Simulation summary

MgZnO₂ (P3m1, #156)
functional: MACE-MPA-0 (machine-learned potential)
structural energy difference relative to the C2/m form: -32.66 meV per atom

SiGe (R3̄m, #166), +1% biaxial strain in the (0001) plane
functional: GFN1-xTB (tight binding)
wavenumber of the lowest-lying optical phonon at the Brillouin zone centre (negative if imaginary): 65.53 cm-1

Sn3SiC2 (P3m1), +2.4% biaxial strain in the (0001) plane, other dimensions held
functional: r2SCAN+rVV10
N(E) within ~0.2 eV of EF: 0.294 states/eV per atom
strain energy per atom: 15.75 meV per atom
average in-plane normal stress (+ tensile, − compressive): 5.205 GPa

Cu₃VO₄ (I4̄2m, #121)
functional: r2SCAN meta-GGA
volume: 11.5 Å³ per atom

W₃MoO₁₂ (P4/mmm, #123), +0.5% biaxial strain in the (001) plane
functional: SevenNet-0 (machine-learned potential)
strain energy per atom: 1.317 meV per atom
average in-plane normal stress (+ tensile, − compressive): 2.898 GPa

orthorhombic tridymite (SiO2) (C2221), +1% uniaxial strain along [100]
functional: PBE0@PBE
calculated smallest valence-to-conduction band gap at the same k-point: 8.099 eV
experiment: unstrained SiO2 (P42/mnm): optical gap 8.75 eV (single crystal, 290 K, optical absorption threshold)

Re2S3Se (P3m1)
functional: r2SCAN meta-GGA
Fermi-level density of states: 0.839 states/eV per atom

LiTaO3 (R-3c), +4.5% biaxial strain in the (0001) plane, other dimensions held
functional: DFT (PBEsol)
direction-averaged hole mass mh (harmonic mean): 2.312 mₑ
average in-plane normal stress (+ tensile, − compressive): 11.87 GPa

In₂AlGaMg₂O₈ (Pm, #6), +3% uniaxial strain along [001]
functional: DFT-LDA
electron band mass: 0.25 mₑ

Mn₆AlGaC₂ (Fm3̄m, #225), no spin
functional: WC
calculated band gap: 0.00 eV

MnTe (P6₃/mmc, #194)
functional: r2SCAN meta-GGA
remark: doubtful: it includes the strain energy of another functional's geometry
heat of formation: -0.51 eV atom⁻¹
experiment: formation enthalpy -109 kJ/mol (at 298 K, from electromotive forces at 300–450 K)

CdS (P6₃/mmc, #194)
functional: PBE+D3(BJ)+SOC
calculated band gap: 0.66 eV
experiment: CdS (greenockite, P63mc): band gap 2.4 eV

CoTe (P6₃/mmc, #194)
functional: DFT (PBEsol)
N(E) within ~0.2 eV of EF: 0.891 states/eV per atom
mean magnitude of the group velocity on the Fermi surface: 3.449 10⁵ m/s

Hf₃SnO₈ (I4̄2m, #121)
functional: DFT (PBE)
direction-averaged hole mass mh (harmonic mean): 1.575 mₑ

Cs₂TaNbO₆ (Pmm2, #25)
functional: DFT (PBEsol)
VRH shear modulus G: 31.98 GPa
modulus of elasticity (Hill average): 83.31 GPa
Hill-averaged Poisson ratio: 0.303
longitudinal wave velocity of the polycrystalline aggregate: 4.353 km s⁻¹
vt (polycrystal): 2.316 km s⁻¹

Mn₂CoNi₂ (I4mm, #107)
functional: DFT (PBEsol)
remark: doubtful
crystallographic density Dx: 9.191 g/cm3
⟨dNN⟩: 2.432 Å
unit-cell edge length a: 2.436 Å
lattice parameter c: 17.43 Å
mean bond length between the Mn site and its 12 nearest neighbours: 2.441 Å

rutile GeO₂, +1.12% shear strain between [110] and [001]
functional: PET-OMat-S (machine-learned potential)
strain energy per atom: 0.524 meV per atom
shearing stress: 1.512 GPa

ZrTi₃Si₈ (C222, #21), +0.5% biaxial strain in the (001) plane
functional: PET-OMAD-S (machine-learned potential)
volume: 14.5 Å³ per atom

CoPtAl₂ (P4/mmm, #123)
functional: DFT (PBE)
volume: 13.2 Å³ per atom

YGaN₂ (P4/mmm, #123), on the lattice of YInN2
functional: DFT (PBE)
elastic stiffness c33: 160.4 GPa
elastic stiffness c44: 89.31 GPa

Cd₃HgS₄ (P3m1, #156), +2% uniaxial strain along [11-20]
functional: DFT (PBE)
calculated band gap: 0.52 eV

TiHf₂NbO₈ (Pmmm, #47), +2.4% biaxial strain in the (100) plane
functional: SevenNet-0 (machine-learned potential)
strain energy per atom: 12.07 meV per atom
average in-plane normal stress (+ tensile, − compressive): 6.492 GPa

CdGa₂As₂ (Cmmm, #65)
functional: r2SCAN+D3(BJ)
heat of formation: 0.13 eV atom⁻¹

AlB5P6 (Pm)
functional: rev-vdW-DF2
heat of formation: -0.31 eV atom⁻¹

Ho₃Fe₆Sn₅ (Immm, #71)
functional: DFT (PBE)
unit-cell edge length a: 4.335 Å
b: 10.05 Å
lattice parameter c: 12.34 Å

NbAs (Fm3̄m, #225)
functional: PET-MAD-S 1.6 (machine-learned potential)
volume: 18.3 Å³ per atom
experiment: NbAs (I41md): volume 17.39 Å³/atom (diffraction)

half-Heusler ZrCoBi, -0.5% uniaxial strain along [001]
functional: r2SCAN meta-GGA
volume: 19.7 Å³ per atom

In₄C₂Sn (R3m, #160)
functional: DFT-LDA
remark: doubtful: it includes the strain energy of another functional's geometry
heat of formation: 0.77 eV atom⁻¹

KCuNbN₂ (P4̄m2, #115)
functional: DFT (PBEsol)
N(E) within ~0.2 eV of EF: 0.524 states/eV per atom

Sb₂As₂Se₃Te₃ (Pm, #6), +2.4% uniaxial strain along [100]
functional: PBE+D3(BJ)
unit-cell edge length a: 11.69 Å
b: 3.971 Å
lattice parameter c: 11.90 Å
crystallographic density Dx: 6.088 g/cm3
⟨dNN⟩: 2.674 Å
minimum distance from Te to its nearest neighbors: 2.633 Å

Mo2Se3Te (P3m1), -3% biaxial strain in the (0001) plane, other dimensions held
functional: PBE+D3(BJ)
strain energy per atom: 26.88 meV per atom
average in-plane normal stress (+ tensile, − compressive): -7.222 GPa

Cr₃Ga (Pm3̄n, #223)
functional: MACE-MPA-0 (machine-learned potential)
heat of formation: -0.04 eV atom⁻¹
experiment: formation enthalpy -47.1 kJ/mol (give or take 0.019, by high-temperature direct synthesis calorimetry)